DFT results

[PET-MAD-S 1.6 (machine-learned potential)] TaNb2V3N6 in No. 157: volume = 11.8 Å³/atom
[GFN1-xTB (tight binding)] Si in No. 12: volume = 22.9 Å³/atom [measured: Si (Fd-3m): volume = 20.02 Å³/atom (298 K, diffraction)]
[PET-OMat-S (machine-learned potential)] thiospinel NiRh2S4: volume = 16.4 Å³/atom
[PBE] In2Ga2P3As in Amm2: volume = 24.3 Å³/atom
[PBEsol] fcc Co: volume = 10.4 Å³/atom [measured: volume = 11.13 Å³/atom (diffraction)]
[PBE] Ta2HfNbCo6Ga2 in No. 156: volume = 13.6 Å³/atom
[SevenNet-l3i5 (machine-learned potential)] Mg3STe2 in No. 156: volume = 30.4 Å³/atom
[MACE-MPA-0 (machine-learned potential)] Ta2N in No. 162: volume = 13.6 Å³/atom
[PBE] Na3SbO4 in No. 13: volume = 12.7 Å³/atom [measured: volume = 12.21 Å³/atom (diffraction)]
[PBE] Cu3Sn in No. 59: volume = 14.7 Å³/atom [measured: volume = 14.05 Å³/atom (diffraction)]
[MACE-MPA-0 (machine-learned potential)] ilmenite CoTiO3: volume = 10.7 Å³/atom [measured: volume = 10.31 Å³/atom (diffraction)]
[SevenNet-l3i5+D3(BJ) (machine-learned potential)] Cd3F2Br4 in No. 139: volume = 30.8 Å³/atom
[PBEsol] Pb3Sn2Se2Te3 in Imm2: volume = 30.5 Å³/atom
[PET-MAD-S 1.6 (machine-learned potential)] chalcopyrite CuInSe2 in I-42d: volume = 24.6 Å³/atom [measured: volume = 24.24 Å³/atom (diffraction)]
[PET-MAD-S 1.6+D3(BJ) (machine-learned potential)] InTe in No. 194: volume = 35.4 Å³/atom [measured: InTe (Fm-3m): volume = 29.22 Å³/atom (diffraction)]
[PBE] HfNbCN in R3m: volume = 11.6 Å³/atom
[r2SCAN] In4HfGeSi2O14 in No. 8: volume = 13.0 Å³/atom
[PBE] TaGa3 in I4/mmm: volume = 16.1 Å³/atom [measured: volume = 16.05 Å³/atom (diffraction)]
[PBEsol] Ni5Pd3Ag2Cu2In4 in No. 8: volume = 14.3 Å³/atom
[MEAM (force field)] VCo3 in No. 139 (remark: doubtful: it relaxed to a cell whose proportions differ from the given one's by over 8%): volume = 11.2 Å³/atom [measured: VCo3 (P6/mmm): volume = 11.21 Å³/atom (diffraction)]
[MACE-MPA-0 (machine-learned potential)] SrSn2Pb in P4/mmm: volume = 30.1 Å³/atom
[rev-vdW-DF2] SnGeBi4Te8 in No. 12: volume = 33.2 Å³/atom
[MACE-MPA-0 (machine-learned potential)] HfTiGe2Si2 in F222: volume = 15.9 Å³/atom
[SevenNet-l3i5+D3(BJ) (machine-learned potential)] Y3In3GaAlN8 in C222: volume = 12.6 Å³/atom
[PET-OMat-S+D3(BJ) (machine-learned potential)] CaMgSi in Pnma: volume = 21.8 Å³/atom [measured: volume = 22.68 Å³/atom (100 K, diffraction)]
[PET-MAD-S 1.6 (machine-learned potential)] K2Ga3 in No. 139: volume = 27.0 Å³/atom
[r2SCAN] Pb2TeS in No. 123: volume = 30.9 Å³/atom
[PBEsol] NaLiBa2Pd2H6 in No. 164: volume = 14.9 Å³/atom
[PET-OMat-S (machine-learned potential)] AuAg2 in No. 164: volume = 17.8 Å³/atom
[WC] antifluorite Li2Se: volume = 18.0 Å³/atom [measured: volume = 18.05 Å³/atom (diffraction)]
[PBE] Ag2Na2OTe in No. 35: volume = 28.9 Å³/atom
[MACE-MPA-0 (machine-learned potential)] TaNbN2 in P-6: volume = 11.3 Å³/atom